Calculated properties

According to Boltzmann equation in r2SCAN, monoclinic Pb2LuSbO6 [C2/c] (temperature: 300) has a lattice thermal conductivity (κ_xx + κ_yy + κ_zz)/3 at 300 K (r2SCAN, BTE) of 1.30 W m⁻¹ K⁻¹.
At the r²SCAN level, monoclinic YFeSi2 [P2_1/m] shows a magnetic moment per atom of 0.00 Bohr magnetons per atom.
At the r²SCAN level, monoclinic Pt2O3F2 [C2/m] (remark: the magnetic order is undecided) shows a largest site-resolved magnetic moment of 0.27 Bohr magnetons, a saturation magnetisation μ_0M_s of 0.05 T, an absolute DOS spin polarization at E_F of 5 % and an energetic preference for ferromagnetism over the lowest-lying alternative ordering of 2.9 meV per magnetic atom.
According to r²SCAN, Na2TiGeO5 [Ima2] has a magnetic moment per atom of 0.00 Bohr magnetons per atom.
At the r²SCAN level, tetragonal ThPt3 [I4/mmm] shows an atomic volume of 19.0 Å^3/atom.
At the HSE level, rhombohedral YZn2SbO6 [R3] shows a calculated band-gap energy of 4.30 eV.
At the r2SCAN+rVV10 level, rhombohedral BaSr3N2Cl2 [R3m] (remark: without LO-TO splitting) shows a highest phonon wavenumber at q = 0 (without LO–TO splitting) of 451 cm⁻¹.
At the r2SCAN+rVV10 level, orthorhombic UVO5 [Pbcm] shows a formation energy per atom of -3.03 eV atom⁻¹.
At the r²SCAN level, Lu(BF4)F2 [Pbca] shows a magnetic moment per atom of 0.00 Bohr magnetons per atom.
According to r²SCAN, BHS2 [Cc] has a formation energy per atom of -0.33 eV atom⁻¹.
At the r²SCAN level, cubic Li4Cu3AlP4 [P-43m] shows an atomic volume of 14.4 Å^3/atom.
At the r²SCAN level, cubic LiMg2Ru [Fm-3m] shows a magnetic moment per atom of 0.00 Bohr magnetons per atom.
At the r²SCAN level, orthorhombic TiNF [Pbcm] shows an electronic part of the relative permittivity (ε_el) of 8.25.
At the HSE level, tetragonal Na2HgI4 [P-4m2] shows a formation energy per atom of -0.96 eV atom⁻¹.
At the r²SCAN level, orthorhombic NaCu2O3 [Cmmm] shows an atomic volume of 11.7 Å^3/atom.
At the r2SCAN+rVV10 level, tetragonal NbGeAs [P4/nmm] shows an atomic volume of 16.9 Å^3/atom.
According to r2SCAN, of the electrons alone, 2H-PbI2 has an optical birefringence of 0.315 and a refractive index of 2.379. When it is measured, the refractive index is 2.7.
At the r2SCAN+rVV10 level, 2H-LiNbS2 shows a static dielectric constant of 14.4.
According to GGA-PBEsol, ScRuSb [F-43m] has an ω_ln of 13.1 meV, a defect-free London length λ_L of 61 nm, a ξ_0 (clean limit) of 21 nm, a relative spread of the superconducting gap Δ_k across the Fermi surface of 17 % and a λ_ep⟨(ħω)²⟩ of 253 meV².
According to G₀W₀@r2SCAN, monoclinic RbMoO3F [Cm] (start: r²SCAN) has a minimum over k of E_c(k) − E_v(k) in r2SCAN-based G0W0 of 5.18 eV and a ΔE_g (direct minus fundamental, G0W0 from r²SCAN) of 1.13 eV.
At the phonons alone in PBEsol, at 300 K level, rhombohedral Li5Tl2 [R-3m] shows an electron λ_mfp(300 K) of 7.3 nm.
According to r2SCAN+rVV10, monoclinic RbB2F7 [C2] has a magnetic moment per atom of 0.00 Bohr magnetons per atom.
According to PBEsol, harmonic, SrAu2Si2 [I4/mmm] (element: Au) has a PBEsol frequency of the lowest zone-center optical mode (imaginary given as negative) of 59 cm⁻¹, a highest Γ-point phonon frequency without LO-TO splitting (PBEsol) of 393 cm⁻¹, a PBEsol-calculated frequency of the lowest-lying cell-doubling phonon (negative for an unstable mode) of 52 cm⁻¹, a most negative phonon frequency (PBEsol, 0 if no imaginary modes) of 0 cm⁻¹, a maximum lattice vibrational frequency at the PBEsol level of 395 cm⁻¹ and a ⟨ω_ph⟩ from PBEsol of 157 cm⁻¹.
According to r2SCAN+rVV10, tetragonal LuZrSb [P4/nmm] has an atomic volume of 24.1 Å^3/atom.
At the r2SCAN+rVV10 level, tetragonal LaAgBi2 [P4/nmm] shows an atomic volume of 28.1 Å^3/atom.
At the GW (G₀W₀@r2SCAN) level, rhombohedral ZnGeP2S6 [R3] shows a calculated band-gap energy of 3.23 eV.
According to phonons alone in r2SCAN, at 300 K, CsHg2 [Imma] has a r2SCAN electron mean free path at 300 K of 4.2 nm.
At the r2SCAN, of the electrons alone, at long wavelengths level, orthorhombic LaBi3S6 [Pmn2_1] shows a refractive index of 3.246 and an optical birefringence of 0.342.
At the r2SCAN+rVV10 level, hexagonal Ca5Pb3 [P6_3/mcm] shows a magnetic moment per atom of 0.00 Bohr magnetons per atom.
According to r²SCAN, KLaS2 [R-3m] has an atomic volume of 29.2 Å^3/atom. In experiments on it, the volume is 28.79 Å³/atom (300 K, diffraction).
According to HSE, BaMoO4 [P-6] has a calculated band-gap energy of 3.69 eV. When BaMoO4 (scheelite, I41/a) is measured, the optical gap is 4.3 eV (powder, solid-state synthesis at 900 C, crystallite size 154 nm, UV-Vis absorption).
At the r²SCAN level, Cu2HgI4 [P-42m] shows a conduction-band effective mass of 0.27 m0.